Computed values

formula & space group & case & theory & remark & result & experimental value \\
\hline
Y$_{2}$Co$_{3}$Ge & P6$_{3}$/mmc & neutral germanium vacancy defect (VGe), 36-atom cell & r2SCAN & - & density of states within about 0.4 eV of the Fermi energy 0.711 states/eV per atom; degree of spin polarisation around E$_{F}$ -35.26 %; cell spin magnetic moment 20.2 Bohr magnetons; largest single-site spin moment (m$_{max}$) 1.532 Bohr magnetons & - \\
Ti$_{2}$TaMo$_{2}$ & R-3m & (0001) slab, 13.9 Å film & PBEsol & - & density of states within about 0.2 eV of the Fermi energy 1.198 states/eV per atom & - \\
ordered Mg$_{0.5}$Zn$_{0.5}$O & P6$_{3}$mc & neutral zinc vacancy defect (VZn), 32-atom cell & PBEsol & - & cell spin magnetic moment 1.968 Bohr magnetons; largest single-site spin moment (m$_{max}$) 0.396 Bohr magnetons & - \\
Pt$_{5}$AlSi & P4/mmm & - & SOGGA11 & - & density of states within about 0.4 eV of the Fermi energy 0.441 states/eV per atom & - \\
Mg$_{3}$MoO$_{6}$ & R-3 & neutral magnesium self-interstitial ($\mathrm{Mg_{i}}$), 40-atom cell & r2SCAN & - & cell spin magnetic moment 2 Bohr magnetons & - \\
V2W & P-3m1 & - & PBEsol & - & incompressibility 238 GPa & - \\
infinite-layer CaCuO$_{2}$ & - & calcium-site tungsten (WCa), 12.5% W & PBEsol+DMFT & - & largest persistent d-electron local moment in the paramagnet 0.039 Bohr magnetons; largest instantaneous d-shell magnetic moment 0.513 Bohr magnetons & - \\
Ti$_{4}$GaN$_{2}$ & Cmcm & - & SevenNet-l3i5 (machine-learned potential) & - & Voigt–Reuss–Hill shear modulus 77.90 GPa; VRH-averaged elastic modulus E 202.0 GPa; ν$_{VRH}$ 0.296 & - \\
ordered HgSe$_{0.5}$Te$_{0.5}$ & Pmn2$_{1}$ & (110) slab, 12.0 Å film & r2SCAN & - & ionisation energy 5.59 eV & - \\
Al$_{3}$PAsSb & P3m1 & neutral arsenic vacancy defect (VAs) (site 1 of 2), 48-atom cell, from the pure elements & PBEsol+D3(BJ) & doubtful: it includes the strain energy of another functional's geometry & formation enthalpy 3.98 eV & - \\
Ti$_{7}$Cr$_{6}$ & R-3m & (10-11) slab, 8.2 Å film & HSE06 & doubtful: it includes the strain energy of another functional's geometry & surface energy 2.50 J/m2 & - \\
rocksaline MgMoN$_{2}$ & - & magnesium-site manganese (MnMg), 5.56% Mn & HSE06 & - & calculated maximum bandgap in the neighbourhood of the Fermi energy 1.187 eV; calculated highest occupied to lowest unoccupied eigenvalue gap 1.187 eV; cell spin magnetic moment 5 Bohr magnetons; largest single-site spin moment (m$_{max}$) 4.242 Bohr magnetons & - \\
SrAg$_{2}$Al$_{2}$ & I4/mmm & (100) slab, 8.7 Å film & r2SCAN & - & mean nearest-neighbour (NN) spacing 2.731 Å; slab thickness between the outermost nuclei 6.564 Å; minimum distance between any two atoms 2.542 Å & - \\
Ta3CuPd & Fmm2 & - & PBEsol & doubtful: it relaxed to a cell whose proportions differ from the given one's by over 8% & density of states within about 0.4 eV of the Fermi energy 0.684 states/eV per atom; E$_{mix}$ (ref. Ta$_{3}$Pd$_{2}$ and Ta$_{3}$Cu$_{2}$, both I4/mmm) -25.77 meV atom⁻¹ & - \\
MgCdZnSe2S & C2 & - & PBEsol & - & electron effective mass m* 0.13 m0 & - \\
CaPuO$_{4}$ & R-3m & (11-20) slab, 7.7 Å film & PBEsol+U & - & E$_{vac}$ − E$_{CBM}$ 4.77 eV & - \\
YbIr & Pm-3m & - & PET-OMat-S (machine-learned potential) & - & cell volume per atom 19.1 Å3/atom & volume 18.73 Å³/atom (diffraction) \\
ScZr$_{8}$ & P6/mmm & (10-10) slab, 7.4 Å film & HSE12 & - & calculated energy gap 0.00 eV & - \\
BiSe$_{2}$ & P-1 & - & rev-vdW-DF2 & - & calculated energy gap 0.39 eV & - \\
ordered YTa$_{0.5}$Nb$_{0.5}$O$_{4}$ & C2 & - & r2SCAN & - & electron effective mass m* 3.26 m0 & - \\
MgWPt$_{2}$ & P4/mmm & neutral antisite platinum on the magnesium sublattice (PtMg), 32-atom cell, from the pure elements & r2SCAN+D3(BJ)+SOC & - & formation enthalpy 0.24 eV & - \\
B8 AlP & - & phosphorus-site selenium (SeP), 1 in 18 & MS-PBEl & doubtful & substitution energy -0.72 eV & - \\
chalcopyrite-type BeSiP$_{2}$ & - & beryllium-site gold (AuBe), 1 in 16 & r2SCAN+SOC & - & calculated maximum bandgap in the neighbourhood of the Fermi energy 1.165 eV; calculated highest occupied to lowest unoccupied eigenvalue gap 0.000 eV & - \\
Mg$_{3}$Pt$_{12}$Au & P4/mmm & magnesium-site zinc (ZnMg) (site 1 of 2), 1 in 6 & r2SCAN & - & substitution energy 1.05 eV & - \\
BaHfAs$_{2}$ & R-3m & neutral arsenic vacancy defect (VAs), 28-atom cell & OFR2 & - & density of states within about 0.4 eV of the Fermi energy 0.343 states/eV per atom & - \\
Mg$_{5}$CdSe$_{6}$ & C2/m & - & HSE06 & doubtful: a label or description may not fit the structure that was computed & E$_{mix}$ (ref. CdSe and MgSe, both P3121) 16.06 meV atom⁻¹ & - \\
ordered Cd$_{0.5}$Zn$_{0.5}$S$_{0.75}$Te$_{0.25}$ & R3m & (11-20) slab, 4.0 Å film & PBEsol & - & E$_{vac}$ − E$_{CBM}$ 3.49 eV & - \\
ScAg$_{4}$ & I4/m & (110) slab, 9.2 Å film & AM05 & - & calculated energy gap 0.00 eV & - \\
thallous chloroplatinate (111) surface & Fm$\bar{3}$m & thickness t = 16.8 Å & HSE06 & - & mean nearest-neighbour (NN) spacing 2.563 Å; slab thickness between the outermost nuclei 14.24 Å; minimum distance between any two atoms 2.313 Å & - \\
CoAgCu2 & R3m & - & PET-OMat-S (machine-learned potential) & - & cell volume per atom 13.2 Å3/atom & - \\
YPtPdIn & F-43m & (110) slab, 9.5 Å film & r2SCAN & - & surface energy 1.06 J/m2 & - \\
TiCoSi$_{4}$ & R-3m & (11-20) slab, 7.2 Å film & r2SCAN & - & mean nearest-neighbour (NN) spacing 2.299 Å; slab thickness between the outermost nuclei 5.499 Å; minimum distance between any two atoms 2.225 Å & - \\